First-principles data

Experimentally, CrOCl (Pmmn) has a = 3.179 Å (on the paper's own axes). B3LYP gives orthorhombic chromium(III) oxychloride (Pmmn, No. 59) (remark: it relaxed far from the starting structure) a cell parameter a of 3.229 angstrom, a lattice constant b of 3.888 angstrom and a c-axis length of 11.710 angstrom.
rev-vdW-DF2 gives monoclinic Zn2MoO4(SeO3) (P21, No. 4) a cell parameter a of 5.164 angstrom, a lattice constant b of 8.357 angstrom, a c-axis length of 7.262 angstrom and a β angle of 99.07 °.
In experiments on MgB4 (Pnma), a = 5.464, b = 4.428, c = 7.472 Å (diffraction, on the paper's own axes). revPBE predicts that orthorhombic magnesium tetraboride (Pnma, No. 62) has a cell parameter a of 5.507 angstrom, a lattice constant b of 4.416 angstrom and a c-axis length of 7.478 angstrom.
In experiments on ZnSiAs2 (I-42d), a = 5.61, c = 10.88 Å. BLYP gives chalcopyrite zinc silicon arsenide a cell parameter a of 5.772 angstrom and a c-axis length of 11.256 angstrom.
In the lab, YbB6 (Pm-3m) shows a = 4.13 Å (D2_1 (CaB6 type)). MS2 gives cubic ytterbium hexaboride (Pm-3m, No. 221) a cell parameter a of 4.094 angstrom.
In the lab, Pd (Fm-3m) shows a = 3.89 Å (cubic). DFT (PBEsol) gives Pd (Fm-3m) a cell parameter a of 3.875 angstrom.
In experiments on ZrGeTe4 (Cmc21), a = 3.986, b = 15.95, c = 11.021 Å (orthorhombic layered, single crystal XRD, on the paper's own axes). r²SCANh gives orthorhombic ZrGeTe4 (Cmc21, No. 36) a cell parameter a of 4.025 angstrom, a lattice constant b of 16.805 angstrom and a c-axis length of 11.130 angstrom.
In experiments on Ba2Cu3O4Cl2 (I4/mmm), a = 5.517, c = 13.808 Å (diffraction). MS2 predicts that tetragonal Ba2Cu3O4Cl2 (I4/mmm, No. 139) has a cell parameter a of 5.493 angstrom and a c-axis length of 14.165 angstrom.
B3LYP predicts that orthorhombic EuCdGeS4 (Ama2, No. 40) has a cell parameter a of 10.601 angstrom, a lattice constant b of 10.506 angstrom and a c-axis length of 6.566 angstrom.
As measured, CeSn3 (Pm-3m) has a = 4.72 Å (cubic). r²SCANh gives cubic CeSn3 (Pm-3m, No. 221) a cell parameter a of 4.745 angstrom.
Experimentally, Ag2MoO4 (Fd-3m) has a = 9.26 Å (spinel). optB88-vdW gives cubic silver molybdate (Fd-3m, No. 227) a cell parameter a of 9.353 angstrom.
Experimentally, FeF2 (P42/mnm) has a = 4.68, c = 3.28 Å (rutile type). DFT (PBE) predicts that rutile FeF2 (P42/mnm) has a cell parameter a of 4.728 angstrom and a c-axis length of 3.355 angstrom.
In the lab, Co2MnSi (Fm-3m) shows a = 5.645 Å. r2SCAN meta-GGA gives Heusler Co2MnSi (Fm-3m) a cell parameter a of 5.591 angstrom.
Measurements on K3SbS4 (Cmc21) find a = 10.731, b = 11.279, c = 7.709 Å (powder, 295 K, synchrotron X-ray diffraction, on the paper's own axes). BLYP predicts that orthorhombic potassium thioantimonate has a cell parameter a of 11.190 angstrom, a lattice constant b of 11.805 angstrom and a c-axis length of 7.974 angstrom.
HSE06 hybrid DFT gives Li3NiCoMnO6 (C2) a cell parameter a of 4.943 angstrom, a lattice constant b of 8.543 angstrom, a c-axis length of 5.011 angstrom and a β angle of 109.35 °.
As measured, SnP2S6 (R3) has a = 5.999, c = 19.424 Å (layered rhombohedral R3, hexagonal setting). r²SCAN+rVV10 predicts that SnP2S6 (R3) has a cell parameter a of 6.017 angstrom and a c-axis length of 19.484 angstrom.